Calculated properties

[DFT-r2SCAN] tetragonal Ca4BiAs (space group I4mm, tetragonal): frequency of the lowest Γ-point optical mode (negative values denote imaginary frequencies) = 72.35 cm^-1
[DFT-PBEsol] orthorhombic CoNiGeSi (space group Pmc21, orthorhombic), +0.75% uniaxial strain along [010]: average DOS within approximately ±0.2 eV of the Fermi level = 0.339 states/eV per atom, strain energy E_s = 0.347 meV atom⁻¹, applied uniaxial stress (σ > 0 for tension) = 1.148 GPa
[DFT-PBEsol] FeCoSi4 (space group R-3m), at 15 GPa: change in cell volume = -6.517 %
[DFT-HSE06] TiVO4 (space group I-4m2), +3.6% uniaxial strain along [001], other dimensions held: theoretical E_g = 0.00 eV
[DFT-PBEsol] orthorhombic ordered Sn0.375Si0.625 (space group Cmm2, orthorhombic), -2% uniaxial strain along [100]: lattice parameter a = 8.022 Å, b = 8.286 Å, cell parameter along the c axis = 5.925 Å, mass per unit volume = 4.187 g/cm^3, mean nearest-neighbour distance = 2.461 Å, shortest Si–X distance (X in the first shell) = 2.393 Å
[DFT-HSE06] trigonal ordered Ga0.5Al0.5N (space group P3m1, trigonal): theoretical E_g = 4.23 eV
[DFT-PBEsol] hexagonal LuAl3 (space group P63/mmc, hexagonal): mass per unit volume = 5.855 g/cm^3, mean nearest-neighbour distance = 2.826 Å, lattice parameter a = 6.049 Å, cell parameter along the c axis = 4.581 Å, average Lu-site bond length (12 nearest neighbors) = 2.998 Å
[DFT-PBE] rhombohedral Co3PdGeSi3 (space group R3, rhombohedral), -1.2% uniaxial strain along [0001]: mean atomic volume = 12.1 Å3/atom
[PET-OMAD-S (machine-learned potential)] trigonal RbIn3Se2 (space group P-3m1, trigonal), on the lattice of RbAu3Se2: frequency of the lowest Γ-point optical mode (negative values denote imaginary frequencies) = -81.64 cm^-1
[PBE+U] rhombohedral Gd2Pt6Al3 (space group R-3c, rhombohedral): maximum spin magnetic moment on a single atom = 6.900 μB
[AM05] 2H delafossite CuGaO2, +3% biaxial strain in the (0001) plane, other dimensions held: theoretical E_g = 0.70 eV; vs observed: unstrained CuGaO2 (delafossite): optical gap = 3.6 eV (direct absorption edge)
[r2SCAN+D3(BJ)-ATM] tetragonal ordered Sr0.5Ca0.5TiO3 (space group I-42m, tetragonal) (remark: without LO-TO splitting): highest Γ-point phonon frequency = 838 cm^-1
[DFT-PBE] TaWCo6 (space group P-6m2): average DOS within approximately ±0.2 eV of the Fermi level = 0.942 states/eV per atom
[PBE+D3(BJ)] WMo2VTe8 (space group Pm): theoretical E_g = 0.00 eV
[PET-MAD-S 1.6+D3(BJ) (machine-learned potential)] monoclinic Sc5InN6 (space group C2/m, monoclinic): modulus of rigidity (Hill average) = 151.4 GPa, aggregate Young's modulus Y (VRH) = 362.4 GPa, Poisson's ratio ν_H in the Hill approximation = 0.196, polycrystalline longitudinal sound velocity = 8.813 km/s, aggregate shear-wave velocity V_S = 5.418 km/s, Debye temperature from elastic constants = 791.8 K
[DFT-PBE] LaYAlGaO6 (space group R3), +3% biaxial strain in the (0001) plane, other dimensions held: average electron effective mass = 0.51 m₀
[PET-OMat-S (machine-learned potential)] rhombohedral Pb2SnTiO6 (space group R3m, rhombohedral), +0.8% uniaxial strain along [0001]: strain energy E_s = 0.416 meV atom⁻¹, applied uniaxial stress (σ > 0 for tension) = 1.206 GPa
[DFT-r2SCAN] MgCdSSe (space group P3m1), -1.6% biaxial strain in the (10-10) plane: frequency of the lowest Γ-point optical mode (negative values denote imaginary frequencies) = 56.01 cm^-1, average electronic part of the relative permittivity = 4.897, orientationally averaged refractive index in the long-wavelength limit = 2.213
[DFT-PBE] orthorhombic Tb2Ni3Sn9 (space group Cmcm, orthorhombic): mean atomic volume = 22.6 Å3/atom
[DFT-PBEsol] TaZrN2 (space group P-6): formation energy per atom = -1.54 eV atom⁻¹
[DFT (LDA)] rhombohedral Cs2O (space group R-3m, rhombohedral), -2% biaxial strain in the (0001) plane: mean atomic volume = 29.0 Å3/atom; vs observed: unstrained Cs2O (R-3m): volume = 33.10 Å³/atom (diffraction)
[PBE+SOC] L12 TaCo3, at 5 GPa: electronic density of states at the Fermi level N(E_F) = 0.786 states/eV per atom, Fermi velocity averaged over the Fermi surface = 2.932 10⁵ m/s
[MACE-MPA-0 (machine-learned potential)] tetragonal VMnZn6 (space group P4/mmm, tetragonal): elastic modulus C44 = 79.30 GPa
[DFT-PBE] YIn2AlN4 (space group I4/mmm): mean atomic volume = 12.5 Å3/atom
[r2SCAN+rVV10] monoclinic AuAsP2Se7 (space group C2, monoclinic): average electron effective mass = 0.40 m₀
[DFT-PBEsol] CsCl-type IrAl: compression modulus = 250 GPa
[DFT-HSE06] CdO, 2D form: conduction band minimum below the vacuum level = 3.82 eV
[DFT-PBEsol] trigonal ScIn2Ga3N6 (space group P31m, trigonal), on the lattice of ScIn2Al3N6: average electron effective mass = 0.21 m₀
[DFT (LDA)] orthorhombic FeCo6 (space group Cmcm, orthorhombic) (remark: doubtful: it includes the strain energy of another functional's geometry): formation energy per atom = 0.23 eV atom⁻¹
[EAM (force field)] AlWMo2 (space group P2/m), +0.8% biaxial strain in the (100) plane: strain energy E_s = 2.188 meV atom⁻¹, avg. in-plane stress (+ = tension) = 2.660 GPa
[DFT-PBEsol] tetragonal IrNi2Cu2 (space group I4/mmm, tetragonal): formation energy per atom = 0.15 eV atom⁻¹
[DFT-PBEsol] monoclinic KO3Cl (space group P21/m) (remark: without LO-TO splitting): highest Γ-point phonon frequency = 936 cm^-1; vs observed: highest zone-centre phonon = 982 cm⁻¹ (Raman)